DFT results

## W2Ga3Si (space group Cmce), no spin
DFT-r2SCAN results
average volume per atom: 17.0 Å3/atom

## alpha-FePO4 (space group P3121)
DFT-HSE06 results
net magnetization: 0.00 Bohr magnetons per atom

## GeRu$_{2}$O$_{7}$ (space group Pnna, orthorhombic)
r2SCAN+rVV10 results
average volume per atom: 10.1 Å3/atom

## BiSbF (space group C2/m, monoclinic)
r2SCAN+rVV10 results
net magnetization: 0.00 Bohr magnetons per atom

## TiGeRuO$_{6}$ (space group P2$_{1}$/c, monoclinic)
DFT-r2SCAN results
net magnetization: 0.00 Bohr magnetons per atom

## Ga$_{6}$B (space group R-3m, rhombohedral)
DFT-r2SCAN results
heat of formation: 0.19 eV atom⁻¹

## Ru$_{2}$O$_{5}$ (space group C222$_{1}$, orthorhombic)
r2SCAN+rVV10 results
largest local moment: 0.94 μ_B
spontaneous magnetization: 0.00 T
absolute value of the spin polarization at E$_{F}$: 0.00 %

## Co$_{2}$Sb$_{2}$O$_{5}$ (space group P-1, triclinic)
r2SCAN+U+rVV10 results
volumetric mass density: 5.29 g/cm³
energy relative to the most stable decomposition products: 113 meV atom⁻¹

## Ta$_{5}$B$_{2}$As (space group I4/mcm, tetragonal), (001)-oriented surface
DFT-r2SCAN results
surface energy per unit area: 2.34 J/m2

## MgZnGa$_{2}$O$_{5}$ (space group C2/m, monoclinic), non-spin-polarized
r2SCAN+U results
average volume per atom: 10.3 Å3/atom

## Ti$_{3}$W$_{5}$Co$_{2}$ (space group P4/mmm, tetragonal), (105)-oriented surface
DFT-r2SCAN results
electron work function: 4.57 eV

## Co3Ge (space group Fm-3m)
DFT-r2SCAN results
net magnetization: 1.11 Bohr magnetons per atom

## Y$_{2}$CuFeO$_{5}$ (space group Pmn2$_{1}$, orthorhombic), start: r²SCAN
spin-polarised G0W0@r2SCAN results
energy of the lowest unoccupied d state above the CBM (G0W0 from r2SCAN): 0.00 eV

## Cu$_{2}$Co$_{2}$O$_{3}$ (space group Amm2, orthorhombic)
r2SCAN+U results
volumetric mass density: 5.61 g/cm³
energy relative to the most stable decomposition products: 147 meV atom⁻¹

## ThCoSn (space group P-62m, hexagonal), double counting: fixed, bands: pbesol, kelvin: 600
PBEsol+DMFT at 600 K with a fixed double counting, paramagnetic results
energy gap from paramagnetic DMFT: 0.0 eV
m*/m$_{DFT}$ from DMFT: 1.16
Sommerfeld parameter γ per f.u. in dynamical mean-field theory (DMFT): 2.2 mJ/(mol K²)
largest long-time local moment (z component, paramagnetic DMFT): 0.09 μ_B
largest equal-time local moment ⟨m_z²⟩^(1/2) from dynamical mean-field theory (DMFT): 1.43 μ_B

## arsenic pentafluoride (space group P6$_{3}$/mmc, hexagonal)
DFT-r2SCAN results
average volume per atom: 14.7 Å3/atom
expt.: volume = 15.42 Å³/atom (diffraction)